Computed values

TiNbCAs (space group No. 164), neutral point defect Nb(As), 32-site supercell by HSE => density of states within about 0.4 eV of the Fermi level 0.286 states/eV per atom
Ag2HgGeS3Te (space group No. 8), (010) surface, 4.0 Å thick by WC => electron affinity 3.88 eV
TaNiP (space group Pnma), (100) surface, 6.0 Å film by r2SCAN+rVV10 => density of states within about 0.2 eV of the Fermi level 0.702 states/eV per atom
MoSeTe, point defect Bi(Te) in a sheet, site fraction 1/12 by HSEsol => calculated widest gap near the Fermi level 0.893 eV, net spin moment of the cell 1 μB, largest spin moment on one atom 0.390 μB
La6AuGa (space group C2/m), In substituting for Ga, 1 in 4 by r2SCAN+rVV10+SOC (remark: doubtful: it includes the strain energy of another functional's geometry) => substitution energy 0.27 eV
scheelite lutetium orthovanadate, (101) surface, 9.0 Å thick by HSE12s => calculated smallest direct gap 5.017 eV; vs experiment: bulk LuVO4 (I41/amd): band gap = 3.87 eV (luminescence excitation spectra)
Ta3TeI7 (space group No. 186), 2D sheet, 2L by rVV10 (remark: doubtful) => electron affinity 5.16 eV
MnFe4PtNi4 (space group No. 99) by r²SCAN => net moment 1.89 μB/atom